{"formula": "Al5N3PBi", "sg": "R3m", "xc": "PET-OMAD-S (machine-learned potential)", "formation energy [eV per atom]": -0.73}
{"formula": "xenon (Xe)", "sg": "Fm3̄m, #225", "case": "at 8 GPa", "xc": "HSE06+D3", "volume per atom [Å^3/atom]": 37.1}
{"formula": "S1 Se1 Te2 Zn4", "sg": "I4̄2m, #121", "xc": "PBEsol", "median energy of optical transitions [eV]": 4.791, "orientationally averaged effective hole mass (harmonic average) [m0]": 0.210}
{"formula": "C4 Hf4 Nb1", "sg": "I4/m, #87", "xc": "OFR2", "remark": "doubtful: it includes the strain energy of another functional's geometry", "formation energy [eV per atom]": -0.96}
{"formula": "Ba2 Bi1 Ca2 Sb1 Se1", "sg": "I4mm, #107", "xc": "HSE12", "theoretical min. direct gap [eV]": 1.252}
{"formula": "Co1 Cu1 Mn1 V1", "sg": "Pmmm, #47", "xc": "PBEsol", "remark": "doubtful", "orbital magnetic moment μ_L of the most magnetic species [μB]": 0.017, "VRH shear modulus G [GPa]": 105.8, "isotropic Young's modulus in the Voigt–Reuss–Hill (VRH) scheme [GPa]": 271.1, "Voigt-Reuss-Hill Poisson ratio ν_VRH": 0.281, "speed of sound (longitudinal, polycrystalline) [km/s]": 6.404, "transverse acoustic velocity v_T in polycrystalline form [km/s]": 3.536}
{"formula": "MnAu2", "sg": "I4/mmm", "xc": "r2SCAN", "magnetization M [Bohr magnetons per atom]": 1.40, "lab value": "saturation moment per atom 1.13 μB (tetragonal, in a saturating field, field-induced ferromagnetic state, fields up to 300 kOe, pulsed-field magnetization)"}
{"formula": "Zn3Al2O6", "sg": "R3m", "xc": "PBEsol", "remark": "without LO-TO splitting", "ω_max(Γ) [cm-1]": 725}
{"formula": "scheelite-type YVO4", "sg": "I41/a", "xc": "HSE06", "volume per atom [Å^3/atom]": 11.8, "lab value": "YVO4 (I41/amd): volume 13.28 Å³/atom (diffraction)"}
{"formula": "Ga3 In2 P2 Sb3", "sg": "R3m, #160", "xc": "r2SCAN", "volume per atom [Å^3/atom]": 27.7}
{"formula": "Co2 Mn1 Pb1", "sg": "Fm3̄m, #225", "case": "at the lattice parameters of MnCo₂Sn", "xc": "rSCAN", "electronic density of states near the Fermi level (within about 0.2 eV) [states/eV per atom]": 0.411, "average electron speed at the Fermi level [10⁵ m/s]": 5.326, "DOS spin polarization near E_F [%]": 16.99, "maximum local spin moment [μB]": 3.460}
{"formula": "α-boron", "sg": "R3̄m, #166", "case": "+0.8% isotropic strain within the (112̄0) plane", "xc": "GLLB-SC", "orientationally averaged effective hole mass (harmonic average) [m0]": 0.284, "lab value": "unstrained B (β-rhombohedral, R-3m): hole mass 1.8 m_e"}